Simulation summary

formula	space group	system	method	remark	work function [eV]	experiment
Sb4SSe2Te3	-	Bi substituting for Se (6-fold site) in a sheet, 1 in 4	PBE	doubtful	5.08	-
(0001) α-titanium surface	No. 194	11.3 Å thick film	LDA	-	4.69	work function 4.6 eV ((0001) face)
TaSTe	No. 160	two-dimensional (2D) nanosheet, 3 ML	r²SCAN	doubtful	4.20	-
(100) NbHfO4 surface	No. 119	7.9 Å thick film	PBEsol	-	3.03	-
WMoSi4	Cmmm	(010) surface, 11.7 Å film	r²SCAN	-	4.56	-
Fe2AsPTe6	-	two-dimensional (2D) nanosheet	RPBE	doubtful	4.63	-
TiNbC2	R-3m	(11-20) surface, 9.3 Å film	r²SCAN	-	3.86	-
boron arsenide	-	neutral boron vacancy (V_B) in a sheet, 32 atoms/cell	r²SCAN	-	5.25	-
(11-20) hexagonal magnesium diboride surface	-	6.2 Å thick film	PBE	-	4.30	-
(0001) D019 SnNi3 surface	-	4.2 Å thick film	r²SCAN	-	4.69	-
(001) β-tin silicon surface	No. 141	7.9 Å thick film	LDA	-	4.65	Si (Fd-3m): work function 4.85 eV (single crystal, (001) face, 2x1 reconstructed clean surface)
WNbO4	Cmmm	(010) surface, 10.6 Å film	r²SCAN	-	4.58	-
(11-20) BiAgBa surface	No. 194	7.4 Å thick film	PBEsol	-	3.64	-
(10-10) Sn6CuAu5 surface	No. 164	3.8 Å thick film	PBE	-	4.35	-
Fe2SSe	No. 99	two-dimensional (2D) nanosheet, 2 ML	PBE	doubtful	4.32	-
(10-10) hexagonal close-packed yttrium surface	-	12.5 Å thick film	PBE	-	3.28	Y (P63/mmc): work function 3.1 eV (photoelectric measurement)